Calculated properties

According to GW (G0W0 from PBEsol), cubic barium titanium oxide [Pm$\bar{3}$m] has a calculated lowest direct bandgap of 3.270 eV. In experiments on it, the band gap is 3.41 eV (thermal gap from high-temperature equilibrium conductivity (above 600 C), conductivity minimum vs PO2).
At the PBE level, rock salt silver(I) bromide shows a calculated lowest direct bandgap of 2.441 eV. Experiment gives AgBr (phase not stated) a smallest direct gap of 4.44 eV (4.2 K, exciton peak plus binding energy, optical absorption).
According to PBE+D3, Cd6Te5Se [P31m] (+0.8% biaxial strain in the (0001) plane) has a calculated lowest direct bandgap of 0.531 eV.
At the r2SCAN+D3(BJ) level, vacancy-ordered double perovskite Cs2SnCl6 [Fm-3m] (+2.4% uniaxial strain along [001], other dimensions held) shows a calculated lowest direct bandgap of 3.119 eV. In the lab, unstrained Cs2SnCl6 (cubic vacancy-ordered double perovskite, Fm-3m) shows an optical gap of 3.97 eV (powder, UV-visible reflectance/absorption).
At the HSE06@PBE level, monoclinic Ge$_2$Bi$_2$STe$_4$ [Cm] shows a calculated lowest direct bandgap of 0.442 eV.
According to GW (G0W0 from PBE), cubic thallous bromide (TlBr) [F$\bar{4}$3m] has a calculated lowest direct bandgap of 4.920 eV. Measurements on TlBr (Pm-3m) find a smallest direct gap of 3.02 eV.
At the PBEsol level, BaSrNBr [R3m] shows a calculated lowest direct bandgap of 1.495 eV.
According to HSE06@PBE, tetragonal NaLiClI [P4/mmm] has a calculated lowest direct bandgap of 5.631 eV.
At the HSE06 level, normal spinel magnesium orthotitanate shows a calculated lowest direct bandgap of 6.256 eV.
According to HSE06@PBE, orthorhombic Mg$_2$ZnHgSTe$_3$ [Pmm2] (-0.5% biaxial strain in the (001) plane) has a calculated lowest direct bandgap of 1.405 eV.
At the r2SCAN level, 4H-zinc(II) sulfide (started as P63mc) shows a calculated lowest direct bandgap of 2.846 eV. Experimentally, it has a band gap of 3.85 eV (4H).
According to HSE06@PBE, a 2D slab of magnesium dichloride (MgCl$_2$) has a calculated lowest direct bandgap of 7.485 eV.
According to HSEsol, trigonal InGa$_2$ScN$_4$ [P3m1] (+1% uniaxial strain along [0001], other dimensions held) has a calculated lowest direct bandgap of 2.151 eV.
At the HSE06 level, tetragonal ZnCdPb$_2$O$_4$ [P4mm] shows a calculated lowest direct bandgap of 2.555 eV.
According to GW (G0W0 from LDA), alpha-lithia has a calculated lowest direct bandgap of 8.355 eV.
According to r2SCAN, gallium(III) phosphide (GaP) has a calculated lowest direct bandgap of 2.353 eV. When it is measured, the smallest direct gap is 2.89 eV (zincblende, 0 K).
According to GW (G0W0 from PBEsol), NaCl-type strontium telluride has a calculated lowest direct bandgap of 3.513 eV. When it is measured, the smallest direct gap is 3.6 eV (optical spectroscopy).
At the HSE06 level, a sheet of InI shows a calculated lowest direct bandgap of 2.791 eV.
According to HSE06@PBE, monoclinic Ga$_2$Al$_3$Sb$_5$ [Cm] (-3% biaxial strain in the (001) plane) has a calculated lowest direct bandgap of 1.348 eV.
At the vdW-DF-cx level, orthorhombic CsGeBrI$_2$ [Pmm2] shows a calculated lowest direct bandgap of 0.580 eV.
According to HSE06@PBE, hexagonal HgCd$_2$S$_3$ [P6$_3$mc] (on the lattice of HgMg2S3) has a calculated lowest direct bandgap of 1.420 eV.
According to r2SCAN0, LiGaO2 [Pna21] has a calculated lowest direct bandgap of 6.138 eV. Measurements on LiGaO2 (Pna21) find a band gap of 5.2 eV.
At the PBE+D3 level, trigonal CdZnO$_2$ [P3m1] (remark: doubtful: the gap is so narrow that the bands may be crossed or inverted) shows a calculated lowest direct bandgap of 0.028 eV.
At the HSE06 level, a 2D slab of Sn$_3$S$_2$Se$_4$ shows a calculated lowest direct bandgap of 2.090 eV.
According to r2SCAN, Ba2ZrPbO6 [P4/mmm] (+1% biaxial strain in the (110) plane) has a calculated lowest direct bandgap of 1.804 eV.
According to PBE0@PBE, alpha-silicon nitride (+5.4% shear strain between [0001] and [1-100]) has a calculated lowest direct bandgap of 6.711 eV. In experiments on unstrained Si3N4 (P31c), the optical gap is 5.6 eV (powder, diffuse reflectance edge).
At the PBE level, monoclinic Al$_3$PAsSb [Cm] (on the lattice of Ga3PAsSb) shows a calculated lowest direct bandgap of 0.963 eV.
According to PBE0@PBE, In3AlN4 [Pm] has a calculated lowest direct bandgap of 1.998 eV.
At the rev-vdW-DF2 level, tetragonal KBiZr$_2$O$_6$ [I$\bar{4}$2m] (at 4.5 GPa) shows a calculated lowest direct bandgap of 2.609 eV.
According to HSE06@PBE, Mg2SnSiN4 [I-4] (-0.8% uniaxial strain along [001]) has a calculated lowest direct bandgap of 3.534 eV.
According to PBE0@PBE, tetragonal BaPbHf$_2$O$_6$ [P4/mmm] has a calculated lowest direct bandgap of 5.731 eV.
At the MS2 level, orthorhombic ScPb$_2$NbO$_6$ [Amm2] (-1.5% biaxial strain in the (001) plane, other dimensions held) shows a calculated lowest direct bandgap of 2.810 eV. When unstrained ScPb2NbO6 (alloy, Pm-3m) is measured, the band gap is 3.2 eV (optical absorption edge).